Simulation summary

optB88-vdW gives PbSr4Te5 [I4/m] (remark: doubtful: it includes the strain energy of another functional's geometry) a formation energy of -1.7 eV/atom. DFT (r2SCAN) predicts that LaPdGaN [P4/nmm] has a density of 7.771 g/cm³, a mean distance to the nearest neighbour of 2.186 Å, a lattice constant a of 3.931 Å, a lattice constant c of 9.100 Å and a mean distance from the Pd site to its 8 nearest neighbours of 2.635 Å. PET-OMat-S (machine-learned potential) gives L10 PdNi a volume of 13 Å³/atom. PET-OMat-S (machine-learned potential) gives SnMn2Te4 [Cmmm] (remark: not the ground state) a lowest optical phonon at the zone centre (negative if imaginary) of 40.99 cm⁻¹. vdW-DF predicts that Mn3Sr2As2O2 [I-4m2] has a density of states within about 0.2 eV of the Fermi level of 0.431 states/eV per atom, a spin polarisation near the Fermi level of -33.95 % and a largest spin moment on one atom of 4.024 μB. As measured, Mn3Sr2As2O2 (I4/mmm) has an ordered moment of 3.4 μB (for Mn in the Mn₂As₂ layers, at 4 K, by neutron diffraction). HSE06+D3(BJ) gives Lu2S3 [Pnma] a computed band gap of 1.3 eV. Experiment gives Lu2S3 (R-3c) a band gap of 3.2 eV. DFT (r2SCAN) gives K2RbYI6 [R3] a volume of 49 Å³/atom. MACE-MPA-0 (machine-learned potential) gives In2SeBr4 [I4/mmm] a volume of 37 Å³/atom. DFT (PBEsol) predicts that ordered TaIn0.5Al0.5 [I-4m2] (in the Zr2InAl lattice) has a density of states within about 0.2 eV of the Fermi level of 0.789 states/eV per atom, a mean Fermi velocity of 3.664 10⁵ m/s, a Drude plasma energy (mean over directions) of 3.984 eV, a Drude plasma energy (in the basal plane) of 3.290 eV, a Drude plasma energy (along c) of 5.096 eV and a resistivity times mean free path, ρλ (mean over directions) of 12.86 10⁻¹⁶ Ω m². hybrid DFT (HSE06) predicts that WIrTiAl [F-43m] (on the lattice of NbIrTiAl) (remark: without LO-TO splitting) has a highest zone-center phonon frequency of 308 cm-1. DFT (r2SCAN) gives ordered CdSn0.5Ge0.5N2 [I-4] a density of 6.856 g/cm³, a mean distance to the nearest neighbour of 1.992 Å, a lattice constant a of 4.996 Å, a lattice constant c of 9.163 Å and a mean distance from the Cd site to its 4 nearest neighbours of 2.269 Å. hybrid DFT (HSE06) gives SnZn3Se4 [R3m] a volume of 26 Å³/atom.